At the r²SCAN level, TaV4W in F-43m shows an electrical resistivity at 300 K of 11.4 μΩ-cm.
At the PBEsol level, Ti6C3N2 in C2/m shows an electrical resistivity at 300 K of 18.2 μΩ-cm.
According to PBEsol, Ga3NPAs in P3m1 (at 10 GPa) (remark: doubtful) has an electrical resistivity at 300 K of 70.5 μΩ-cm.
At the r²SCAN level, CaRu2SiGe in I4mm shows an electrical resistivity at 300 K of 22.9 μΩ-cm.
As measured, unstrained RuAl (Pm-3m) has a resistivity of 14.3 μΩ cm (polycrystal, 300 K, van der Pauw). According to PBEsol, CsCl-type RuAl (-3.6% strain along the [001] axis, no transverse cell relaxation) has an electrical resistivity at 300 K of 5.9 μΩ-cm.
According to r²SCAN, IrPd2Al4 in Cmmm has an electrical resistivity at 300 K of 11.1 μΩ-cm.
At the r²SCAN level, Ti3VCN in Imm2 shows an electrical resistivity at 300 K of 58.4 μΩ-cm.
According to PBEsol, W2AlC in P63/mmc (in the unit cell of Ti2AlC) has an electrical resistivity at 300 K of 36.3 μΩ-cm.
At the PBEsol level, Cu3In in Pm-3m shows an electrical resistivity at 300 K of 5.0 μΩ-cm.
At the PBEsol level, Mo6Sn2O in Fm-3m shows an electrical resistivity at 300 K of 147.9 μΩ-cm.
According to PBEsol, NiAu3 in P63/mmc has an electrical resistivity at 300 K of 4.6 μΩ-cm.
According to r²SCAN, Cu6AlGe in P-6m2 has an electrical resistivity at 300 K of 6.5 μΩ-cm.
At the PBEsol level, MoRu3 in P63/mmc shows an electrical resistivity at 300 K of 18.9 μΩ-cm.
At the PBEsol level, Ta3RhPt2 in P4/mmm shows an electrical resistivity at 300 K of 15.5 μΩ-cm.
At the PBEsol level, LaNiGe2 in R-3m shows an electrical resistivity at 300 K of 18.0 μΩ-cm.
At the PBEsol level, BaPdAgCd in R3m (on the lattice of BaPdAgIn) shows an electrical resistivity at 300 K of 18.0 μΩ-cm.
Measurements on unstrained TiC (NaCl type, Fm-3m) find a resistivity of 60 μΩ cm. According to r²SCAN, rock-salt TiC (-1.5% axial strain in the [001] direction) has an electrical resistivity at 300 K of 11.5 μΩ-cm.
According to PBEsol, NiAg3 in I4/mmm has an electrical resistivity at 300 K of 2.9 μΩ-cm.
At the r²SCAN level, YN2 in C2/c shows an electrical resistivity at 300 K of 39.0 μΩ-cm.
According to r²SCAN, PdNiSn4 in P4/mmm has an electrical resistivity at 300 K of 11.5 μΩ-cm.
At the r²SCAN level, CaCuGa2Ge in I4mm shows an electrical resistivity at 300 K of 11.5 μΩ-cm.
According to r²SCAN, Mo2AsP in Pmn21 has an electrical resistivity at 300 K of 52.5 μΩ-cm.
At the PBEsol level, CaYPt4Zn2 in P-6m2 shows an electrical resistivity at 300 K of 21.5 μΩ-cm.
At the r²SCAN level, SrCu2Si in P63/mmc shows an electrical resistivity at 300 K of 15.1 μΩ-cm.
According to r²SCAN, BaCu3 in R-3m (on the lattice of BaPt3) has an electrical resistivity at 300 K of 24.6 μΩ-cm.
According to PBEsol, Ti6PtTe2 in P-62m has an electrical resistivity at 300 K of 68.4 μΩ-cm.
According to PBEsol, TiIr2Cu in P4/mmm has an electrical resistivity at 300 K of 24.1 μΩ-cm.
At the PBEsol level, W2ZnSi3 in P4mm shows an electrical resistivity at 300 K of 89.4 μΩ-cm.
According to PBEsol, Mg5InGa in P4/mmm has an electrical resistivity at 300 K of 9.1 μΩ-cm.
According to PBEsol, TaIrNiZn in I-4m2 (remark: doubtful) has an electrical resistivity at 300 K of 43.0 μΩ-cm.
According to PBEsol, LaZnAuAg in R3m has an electrical resistivity at 300 K of 48.8 μΩ-cm.
At the r²SCAN level, Mg2Ir3Zn3 in Amm2 shows an electrical resistivity at 300 K of 20.0 μΩ-cm.